Benchmark for Rb2Sn2O3 (R-3m)

Volume: experiment: 23.07 Å³/atom (diffraction) | calculated: SevenNet-0+D3(BJ) (machine-learned potential) 23 Å³/atom; r2SCAN+U 23.28 Å³/atom; PBEsol 22.92 Å³/atom; PBE 24.61 Å³/atom; optB88-vdW 24.11 Å³/atom; AFQMC on the volume (with the RPA's size correction and r2SCAN's curve) 22.6 Å³/atom; HSE06 23.66 Å³/atom; vdW-DF-cx 22.96 Å³/atom; PBE+D3(BJ) 23.24 Å³/atom; LDA 21.58 Å³/atom; SCAN 23 Å³/atom; SevenNet-0 (machine-learned potential) 24.91 Å³/atom; r²SCAN 23.3 Å³/atom; HSE06+D3 22.02 Å³/atom
Lattice constant c: experiment: 15.101 Å (diffraction) | calculated: r²SCAN 15.11 Å; LDA 14.49 Å; PBE 15.34 Å; PBEsol 14.87 Å
Lattice constant a: experiment: 6.086 Å (diffraction) | calculated: PBEsol 6.114 Å; r²SCAN 6.118 Å; PBE 6.238 Å; LDA 6.016 Å